DFT results

When the (001) facet of anatase HfO2 in I4_1/amd, tetragonal (13.1 Å film) is calculated with RPBE, the calculated lowest direct bandgap is 3.807 eV. When bulk HfO2 (monoclinic, P21/c) is measured, the smallest direct gap is 5.61 eV (powder, 300 K, diffuse reflectance).
We ran PBE0@PBE on the (001) surface of Na3PS4 in I-43m (17.3 Å film) and found that its E_vac − E_CBM is 2.6 eV.
When a substitutional Nb impurity at the Hf site (Nb_{Hf}) (site 1 of 2) in monoclinic Hf3C2N in C2/m, monoclinic (1 in 15) is calculated with PBEsol, the DOS within ~0.4 eV of EF is 0.211 states/eV per atom.
We ran LDA on the (101) facet of tetragonal tantalum silicide (Ta2Si) in I4/mcm, tetragonal (3.9 Å film) and found that its DOS within ~0.2 eV of EF is 0.839 states/eV per atom.
We ran LDA on a 2D sheet of trigonal ordered GaTe0.5Se0.5 in P-3m1, trigonal (1 layer) and found that its calculated bandgap energy is 1.2 eV. Measurements on GaTe0.5Se0.5 (alloy, monoclinic, C2/m) find a band gap of 1.8 eV (nanostructure, photoluminescence).
When the (10-10) facet of trigonal cadmium manganese telluride (CdMn3Te4) in P-3m1, trigonal (11.0 Å film) is calculated with r2SCAN (remark: not the ground state), the DOS within ~0.2 eV of EF is 0.436 states/eV per atom, the spin polarisation of the electronic states near the Fermi level is -10.47 % and the largest single-site spin moment (m_max) is 4.405 μB.
When a neutral O vacancy (V_{O}) (site 2 of 4) in monoclinic ordered Zr0.25Hf0.75O2 in P2/m, monoclinic (24-atom cell) is calculated with r2SCAN, the mean radial displacement of the defect's first coordination shell (positive outward) is -0.013 Å and the maximum host-atom displacement Δr_max is 0.081 Å.
When a substitutional S impurity at the Se site (S_{Se}) (next to 3 Mo) in hexagonal tantalum molybdenum selenide (TaMoSe4) in P-6m2, hexagonal (1 in 16) is calculated with PBEsol, the DOS within ~0.4 eV of EF is 0.365 states/eV per atom.
We ran BLYP on a substitutional Sb impurity at the Sn site (Sb_{Sn}) in rhombohedral lead tin selenide (PbSnSe2) in R-3m, rhombohedral (1 in 7) (remark: doubtful: it includes the strain energy of another functional's geometry) and found that its ΔE_sub is 0.7 eV.
When Ga substituting for Si (site 2 of 2) in TiSiO4 in P2 (1 in 6) is calculated with PBE, the net μ_spin per cell is 1 μB and the largest single-site spin moment (m_max) is 0.099 μB.
When a substitutional C impurity at the B site (C_{B}) in hexagonal scandium cobalt boride (ScCo3B2) in P6/mmm, hexagonal (16.7% C) is calculated with PBE, the unit cell dimension a is 4.881 Å, the unit-cell edge length c is 2.950 Å, the mean dopant–neighbour distance over the 6 closest atoms is 1.962 Å and the per-atom volume change ΔV/V0 is -0.815 %.
We ran PBEsol on the (001) facet of tetragonal MgF2 (10.7 Å film) and found that its average nearest-neighbor distance is 1.940 Å, its separation of the film's two opposite outermost atomic planes is 9.283 Å and its smallest interatomic separation is 1.883 Å.
We ran PBE on neutral antisite Sb on the Bi sublattice (Sb_{Bi}) in kyawthuite (BiSbO4) (36-atom cell) and found that its mean radial displacement of the defect's first coordination shell (positive outward) is -0.023 Å and its maximum host-atom displacement Δr_max is 0.090 Å.
When a substitutional Ga impurity at the Ge site (Ga_{Ge}) in tetragonal ordered Ge0.5Si0.5O2 in I-4, tetragonal (1 in 5) is calculated with PBE+D3, the net μ_spin per cell is 1 μB and the largest single-site spin moment (m_max) is 0.106 μB.
We ran PBEsol on a (001)-oriented film of Cu (about 11 Å thick) and found that its WF is 4.7 eV.
We ran PBEsol on the (001) facet of rock-salt CaS in Fm-3m, cubic (8.5 Å film) and found that its average nearest-neighbor distance is 2.784 Å, its separation of the film's two opposite outermost atomic planes is 5.676 Å and its smallest interatomic separation is 2.750 Å.
We ran PBEsol on the (001) facet of MoAlB MAB phase (6.2 Å film) and found that its WF is 4.5 eV.
When the (010) facet of orthorhombic Mo2C (9.1 Å film) is calculated with PBEsol, the WF is 3.9 eV. Measurements on Mo2C (phase not stated) find a work function of 4.74 eV.
When the (110) facet of gallium arsenide (GaAs) (4.0 Å film) is calculated with r2SCAN, the E_vac − E_CBM is 3.6 eV. In experiments on it, the electron affinity is 4.07 eV (single crystal, (110) face, photoelectric threshold minus gap).
We ran r2SCAN on a neutral O vacancy in a sheet of LiOH (24-atom cell) and found that its calculated widest gap in the density of states around EF is 4.037 eV and its calculated occupied-unoccupied gap is 4.037 eV.
We ran MACE-MPA-0 (machine-learned potential) on a substitutional Pb impurity at the Ta site (Pb_{Ta}) in monoclinic tantalum vanadium carbide (Ta2VC3) in C2/m, monoclinic (1 in 10) and found that its ΔE_sub is 7.0 eV.
When trigonal In2Al4AsP5 in P3m1, trigonal is calculated with PBEsol, the calculated density is 3.500 g/cc, the average nearest-neighbor distance is 2.408 Å, the unit cell dimension a is 3.978 Å, the unit-cell edge length c is 19.64 Å, the average distance between As and its 4 nearest neighbours is 2.451 Å and the average distance between P and its 4 nearest neighbours is 2.442 Å.
When a neutral interstitial F atom (F_{i}) in cubic ordered Ga0.25Sc0.75N in P-43m, cubic (32-atom cell) is calculated with PBEsol, the net μ_spin per cell is 0.994 μB and the largest single-site spin moment (m_max) is 0.112 μB.
We ran PBEsol on the (001) surface of TaGe2 in Fddd (8.9 Å film) and found that its WF is 4.5 eV.